[DFT (PBEsol)] Pb2NbTaO6 (#123), external pressure of 8 GPa: mean atomic volume = 13 A^3/atom
[PET-OMat-S (machine-learned potential)] L12 LaSn3: mean atomic volume = 28 A^3/atom [expt.: volume = 27.17 Å³/atom (diffraction)]